First-principles data

We ran r2SCAN on NiVO3 in No. 12 and found that its volume is 13.5 Å³ per atom. When Cs2OsO2Cl4 in No. 139 is calculated with r²SCAN+rVV10, the volume is 27.4 Å³ per atom. When YAlO3 in No. 62 is calculated with r2SCAN, the volume is 10.2 Å³ per atom. Experiment gives YAlO3 (P63/mmc) a volume of 12.34 Å³/atom (diffraction). We ran r2SCAN on yavapaiite-type BaMo(PO4)2 and found that its volume is 14.2 Å³ per atom. As measured, it has a volume of 14.06 Å³/atom (diffraction). When Li3Mn3GeAs2 in P-62m is calculated with r2SCAN, the volume is 16.6 Å³ per atom. We ran r²SCAN+D4 on GeSeS in No. 6 and found that its volume is 24.7 Å³ per atom. When Th2Pd5In4 in R3m is calculated with r2SCAN, the volume is 21.7 Å³ per atom. We ran PBE on LaRhS3 in No. 62 and found that its volume is 20.1 Å³ per atom. We ran r²SCAN+rVV10 on Ba2EuO3 in No. 164 and found that its volume is 19.0 Å³ per atom. We ran r²SCAN+U on LiNiO2 in No. 12 and found that its volume is 8.4 Å³ per atom. When BaBe2As2 in P-3m1 is calculated with r2SCAN, the volume is 20.7 Å³ per atom. When AuVF7 in No. 8 is calculated with r²SCAN+U, the volume is 15.2 Å³ per atom. We ran HSE06 on Na7Lu7Cd2O16 in No. 16 and found that its volume is 12.9 Å³ per atom. When NaZnP in No. 62 is calculated with LAK, the volume is 17.8 Å³ per atom. When K2AgCd3As3 in No. 129 is calculated with r2SCAN, the volume is 25.8 Å³ per atom. We ran r²SCAN+rVV10 on spinel Y2CdS4 in No. 227 and found that its volume is 25.1 Å³ per atom.